With SevenNet-l3i5 (machine-learned potential), we obtain for Au7Pt2 (P-31m, No. 162) a volume per atom of 17 Å3/atom.
With PBEsol, we obtain for V2Bi5O12 (C2/m, No. 12) (alternating spin-up and spin-down (110) planes) a volume per atom of 14 Å3/atom.
With rSCAN, we obtain for Cd3In (Pm-3m, No. 221) a volume per atom of 23 Å3/atom.
In the lab, LaTaO4 (Cmc21) at ambient pressure shows a volume of 13.70 Å³/atom (diffraction). Calculations on LaTaO4 (I41/a) (at 20 GPa) with PBEsol yield a volume per atom of 12 Å3/atom.
With r2SCAN, we obtain for Y3Sc3RhPbSi (P-6, No. 174) a volume per atom of 24 Å3/atom.
Calculations on C8H2Cl4O4 (C2/m, No. 12) (pressurized to 4.5 GPa) with r²SCAN+D3(BJ) yield a volume per atom of 12 Å3/atom.
Calculations on TiNi4Ag (F-43m, No. 216) (pressurized to 10 GPa) with vdW-DF3-opt2 yield a volume per atom of 12 Å3/atom.
Calculations on MgSnP2O8 (C2/m, No. 12) with PBEsol yield a volume per atom of 11 Å3/atom.
With PET-OMat-S (machine-learned potential), we obtain for Ca2Cd3Cu2 (C2/m) a volume per atom of 22 Å3/atom.
With PBEsol, we obtain for anti-K2NiF4-type Ca4Bi2O a volume per atom of 26 Å3/atom.
Calculations on Hg2SnSiP4 (Ama2, No. 40) with PBEsol yield a volume per atom of 23 Å3/atom.
With PET-OMat-S (machine-learned potential), we obtain for Pb2Hg2Se3Te (P3m1, No. 156) a volume per atom of 32 Å3/atom.
With BEEF-vdW, we obtain for BaAgZn6 (P4/mmm, No. 123) a volume per atom of 22 Å3/atom.
With PET-OMat-S (machine-learned potential), we obtain for NbWPtCu (Pmm2) a volume per atom of 15 Å3/atom.
Experiment gives unstrained C22H18N4O6S2 (P21/c) a volume of 9.99 Å³/atom (123 K, diffraction). With MACE-MPA-0+D3(BJ) (machine-learned potential), we obtain for C22H18N4O6S2 (P21/c) (+1.5% uniaxial strain along [100]) a volume per atom of 11 Å3/atom.
Calculations on NpP (Pm-3m) with rVV10 yield a volume per atom of 20 Å3/atom.
With rVV10, we obtain for C2H8BrN (C2/m) a volume per atom of 10 Å3/atom.
Experimentally, C4H6O (C2/c) has a volume of 9.19 Å³/atom (200 K, diffraction). Calculations on C4H6O (C2/c) with r²SCAN+D3(BJ) (remark: doubtful: two programs disagree under rVV10) yield a volume per atom of 8 Å3/atom.
With HSE06, we obtain for PbTi4O9 (C2, No. 5) a volume per atom of 14 Å3/atom.
When C6H8N2O2 (P21/c) at ambient pressure is measured, the volume is 9.31 Å³/atom (293 K, diffraction). With r²SCAN+D3(BJ), we obtain for C6H8N2O2 (P21/c, No. 14) (pressurized to 2 GPa) a volume per atom of 8 Å3/atom.
With PET-MAD-S 1.6 (machine-learned potential), we obtain for InGa3Al4N8 (P3m1, No. 156) (+2.25% [0001] uniaxial strain) a volume per atom of 12 Å3/atom.
With PBEsol, we obtain for LiVPtCd (F-43m) a volume per atom of 15 Å3/atom.
Calculations on Y3PdIn5 (P-62m, No. 189) (-0.75% [1-100] uniaxial strain) with HSE06 yield a volume per atom of 24 Å3/atom.
Calculations on RuCo5Cu2 (P-6m2) with PET-OMat-S (machine-learned potential) yield a volume per atom of 12 Å3/atom.
When unstrained CoIn2 (Fddd) is measured, the volume is 18.46 Å³/atom (diffraction). Calculations on CoIn2 (Fddd, No. 70) (-0.75% [001] uniaxial strain) with HSE06 yield a volume per atom of 18 Å3/atom.
Calculations on PbMgSe2 (Cm, No. 8) with r2SCAN yield a volume per atom of 25 Å3/atom.
With HSE06, we obtain for Pd4NiAuIn6 (I4/mmm, No. 139) a volume per atom of 18 Å3/atom.
With r2SCAN, we obtain for NiAsO2 (P1, No. 1) (alternating spin-up and spin-down (110) planes) a volume per atom of 13 Å3/atom.
With r2SCAN, we obtain for Lu2ZnGe2 (Immm, No. 71) a volume per atom of 20 Å3/atom.
When SrCl2 (Fm-3m) is measured, the volume is 28.30 Å³/atom (diffraction). With PBEsol, we obtain for SrCl2 (Pnnm) a volume per atom of 33 Å3/atom.
Calculations on NbWC2 (Pmm2, No. 25) (+3% [100] uniaxial strain) with PET-OMAD-S (machine-learned potential) yield a volume per atom of 11 Å3/atom.
With r²SCAN+rVV10, we obtain for VMo5 (Cmmm, No. 65) a volume per atom of 15 Å3/atom.